| compound | symmetry | functional | volume [Å³/atom] | expt. |
|---|---|---|---|---|
| cubic Al1 Ba1 O6 Sr1 Ta1 | F-43m, No. 216 | HSE06 | 12.2 | - |
| monoclinic Hf3 O35 Si10 W6 | C2, No. 5 | r2SCAN+U | 12.1 | - |
| orthorhombic ordered K0.75Li0.25Ge0.5Si0.5 | Pnma, No. 62 | r2SCAN | 29.0 | - |
| triclinic Cu2 Ir1 O4 | P-1, No. 2 | r2SCAN | 12.1 | - |
| ScZr8Co9Ni3Sn9 | P31m | r2SCAN | 17.6 | - |
| monoclinic Al3 N5 Ni1 Si1 | P2_1, No. 4 | r2SCAN | 10.3 | - |
| V3O4 | P-1 | r2SCAN+U | 10.4 | - |
| orthorhombic Ba1 O5 Sb2 Zn1 | Pnma, No. 62 | r2SCAN | 17.8 | - |
| tetragonal N2 Ta1 Ti2 | P4/nmm, No. 129 | r2SCAN | 11.4 | - |
| rhombohedral As1 Co5 O8 | R-3m, No. 166 | r2SCAN+U | 10.4 | - |
| tetragonal C2 Co2 Lu1 Y1 | P4_2/mcm, No. 132 | r2SCAN | 14.8 | - |
| monoclinic Ge1 O5 Zn3 | C2/m, No. 12 | r2SCAN | 10.4 | - |
| orthorhombic Al2 Ca1 Mn1 O6 | Cmcm, No. 63 | r2SCAN+U | 11.4 | - |
| monoclinic Ga3 S7 | P2_1, No. 4 | r2SCAN+rVV10 | 24.0 | - |
| monoclinic Ca2 Ge5 La3 | C2/m, No. 12 | r2SCAN | 26.0 | - |
| rhombohedral Al1 As1 Be1 Te1 | R3m, No. 160 | r2SCAN | 22.9 | - |
| monoclinic Nb1 P5 Ti3 | P2_1/m, No. 11 | r2SCAN+rVV10 | 15.4 | - |
| tetragonal Fe3 Ru1 Si4 Sr2 | P4/nmm, No. 129 | r2SCAN | 18.0 | - |
| tetragonal B2 Cu1 O4 | P4_2/mnm, No. 136 | r2SCAN+U | 8.2 | B2 Cu1 O4 (I-42d): volume 8.82 Å³/atom (diffraction) |
| orthorhombic H1 Na1 O1 | Pbcm, No. 57 | r2SCAN | 9.5 | H1 Na1 O1 (P21/m): volume 10.98 Å³/atom (diffraction) |
| PtHf2S5 | P63/mmc | r2SCAN+rVV10 | 23.3 | - |
| HgThMoSe6 | P-62c | r2SCAN+rVV10 | 22.4 | - |
| monoclinic Ga1 O6 Ti3 | C2/m, No. 12 | r2SCAN+U | 12.4 | - |
| orthorhombic In1 N6 W2 Y1 | Pmc2_1, No. 26 | r2SCAN+rVV10 | 12.2 | - |
| Mn6Co3Sn7 | R-3m | r2SCAN | 18.0 | - |
| Zn3SiAs4 | Pmna | r2SCAN+rVV10 | 21.4 | - |
| ThCr2Ge2 | I4/mmm | PBEsol | 17.8 | - |
| tetragonal Cr1 Mo2 V1 | P4/nmm, No. 129 | r2SCAN | 14.2 | - |
| orthorhombic Al1 N5 Ti3 | Pbam, No. 55 | r2SCAN | 9.5 | - |
| NbO(PO4) | Pnma | r2SCAN | 13.1 | volume 14.25 Å³/atom (diffraction) |
| hexagonal Hg5 O54 W18 | P-62m, No. 189 | r2SCAN | 14.2 | - |
| L12 Fe3Al | Pm-3m | r2SCAN | 12.1 | - |